First-principles data

[r2SCAN+rVV10] Ruddlesden–Popper Sr3Co2O5Cl2: cell volume per atom = 15 A^3/atom [measured: volume = 15.06 Å³/atom (diffraction)]
[HSE06] Cs2TeF6 in Fm-3m: theoretical bandgap energy = 5.5 eV
[r2SCAN+rVV10] W2Be10C7 in R3m: density = 6.37 g cm⁻³, formation energy with respect to competing phases = 48 meV/atom, cohesion energy = 6.00 eV per atom, density of states at the Fermi level = 0.11 per eV per atom
[r2SCAN] Cr6NiPt in Pm-3: magnetization M = 0.0 Bohr magnetons per atom
[r2SCAN] KNaNi2F6 in Pmc21: cell volume per atom = 12 A^3/atom
[r2SCAN] TaRhPt2 in Cmcm: cell volume per atom = 15 A^3/atom
[PET-OMat] Ba2CuPdO4 in P21/m, temperature: 1600: mean linear thermal expansion coefficient from 300 to 1600 K by molecular dynamics with a universal interatomic potential = 23.3 ppm/°C, thermal expansion anisotropy (max − min over the cell axes) from 300 K to 1600 K in MD with a universal interatomic potential = 35.7 ppm/°C
[r2SCAN] LaNi2B3 in C2/m, no spin: elastic shear modulus = 70 GPa, E-modulus = 182 GPa
[HSEsol] SrZrN2 in R-3m: formation energy from the elements = -1.5 eV per atom
[r2SCAN+rVV10] T2-MgAl2C2 in P-3m1: density = 2.99 g cm⁻³, formation energy with respect to competing phases = -40 meV/atom, cohesion energy = 5.14 eV per atom
[r2SCAN] ZrTaO3F3 in R3, no spin: theoretical smallest direct gap = 4.25 eV
[r2SCAN+rVV10 fit to orders, Monte Carlo] Rb2CrI2Cl2 in Cmce: Curie temperature from energy mapping = 157 K
[r2SCAN] Ar2AgBiF6 in Fm-3m: formation energy from the elements = -1.5 eV per atom
[r2SCAN+rVV10] Ac2O3 in P-3m1: density = 9.21 g cm⁻³, formation energy with respect to competing phases = -476 meV/atom, cohesion energy = 6.90 eV per atom [measured: density = 9.19 g/cm³ (hexagonal La2O3 type, X-ray diffraction)]
[r2SCAN] K4Ta3O8(OH)2 in Amm2: elastic shear modulus = 77 GPa, E-modulus = 191 GPa
[linear response in PBEsol] CoBe4Si in F-43m: electron-phonon coupling constant λ = 0.41